We ran GGA-PBEsol on LuNiC2 [Amm2] (remark: the lattice has imaginary phonons at 295 K in one or more functionals) and found that its unit cell dimension a is 3.4145 angstrom, its unit-cell parameter b is 4.4539 angstrom and its lattice parameter c is 5.8803 angstrom. Measurements on LuNiC2 (Amm2) find a = 3.45, b = 4.479, c = 5.986 Å (295 K, powder X-ray diffraction, on the paper's own axes).
We ran ωB97M(2) with measured sublimation enthalpies and rev-vdW-DF2's formation energy of the solid on the reaction MoOCl4(g) + 6 SiHCl3(g) + H2(g) → MoSi2(s) + 4 SiCl4(g) + 6 HCl(g) + H2O(g) (remark: the same calculation in ωB97M-V missed its lab check) and found that its ΔrH(298 K) is -0.42 eV.
We ran HSE06 ΔSCF on r2SCAN+rVV10 geometries on a Cl atom (bonded to Si; Cl-Si 2.20 Å; one of 2 alike) of intact adsorbed Si2Cl6 on amorphous Si3N4 with 4.3 NH2 and 4.3 NH per nm² (coverage 0.86 per nm²) (remark: not checked against measurements; one small patch, and a learned potential made the glass; the surface is metastable, as it has a lower form) and found that its Cl 2p3/2 BE shift (reference: Cl attached to Si in Si2Cl6 vapor) is -3.88 eV.
We ran HSE06 on r2SCAN geometries on an O atom (bonded to 1 Ga and 2 Zn at 1.83 to 1.95 Å) (the lower in coupling of 2 such) in a-InGaZnO4 cooled at a rate of 3 × 10¹² K/s (undefected host, quenched structure no. 2) (remark: such values missed their lab check; a learned potential made the glass) and found that its ¹⁷O quadrupolar coupling constant C_Q is 4.98 MHz.
When Al(CH3)Cl2 on the Al/Ir-terminated (110) surface of IrAl is calculated with detailed balance with unit sticking on RPBE//rev-vdW-DF2 (remark: the same calculation in rev-vdW-DF2 missed its lab check on binding energies), the base-10 logarithm of the desorption rate constant in s⁻¹ at 200 °C is 8.2, the base-10 logarithm of the desorption rate constant in s⁻¹ at 300 °C is 9.7 and the base-10 logarithm of the desorption rate constant in s⁻¹ at 400 °C is 10.8.
We ran scalar-relativistic CCSD(T) on a free pair of neutral phosphorus and molybdenum atoms (lowest unrestricted SCF solution located) (remark: unlike r2SCAN's) and found that its twice the total spin projection (2S_z) at 0.2 Å is 1.
When the reaction O-H* + Ru(C6H6)(chd) → O-Ru(C6H6)(chd·H)* (Ru(C6H6)(chd) = (benzene)(1,3-cyclohexadiene)ruthenium) on amorphous Al2O3 with 7.2 OH per nm² (1.11 nm² cell, gas at 10 Pa) is calculated with transition-state theory on optB88-vdW//r2SCAN+rVV10 (remark: r2SCAN+rVV10 missed its lab check on sticking probabilities; a lower path may exist; includes a surface proton's move; one patch of a glass that a learned potential made; other bonds change too; the product can fall back, so it assumes a further step that takes 1 s; the slab has a lower form), the base-10 logarithm of the per-site net rate in s⁻¹ at 150 °C, assuming no competing reactions is -4.4, the base-10 logarithm of the per-site net rate in s⁻¹ at 250 °C, assuming no competing reactions is -6.5, the base-10 logarithm of the per-site net rate in s⁻¹ at 350 °C, assuming no competing reactions is -7.9 and the base-10 logarithm of the per-site net rate in s⁻¹ at 450 °C, assuming no competing reactions is -8.9.
When a Si atom (in SiH3; bonded to 3 H, and to O of the surface) of the adsorbed product of the step O-H* + Si2H6 → O-SiH3* + SiH4 on am-SiO2 with a surface OH concentration of 4.1 per nm² (θ = 0.69 nm⁻²) is calculated with r2SCAN ΔSCF on r2SCAN+rVV10 geometries (remark: its lab check passed, but had no case like this; one small patch, and a learned potential made the glass; the surface is metastable, as it has a lower form; the product may have lower forms), the Si 2p3/2 XPS binding energy referred to the vacuum level of the surface before adsorption and calibrated to a single measured peak is 107.37 eV, the Si 2p3/2 BE shift from the substrate signal is -1.49 eV, the Si 2p3/2 initial-state shift vs. the substrate line is -1.65 eV and the Si 2p3/2 XPS shift due to final-state effects, measured from the substrate's own peak is 0.16 eV.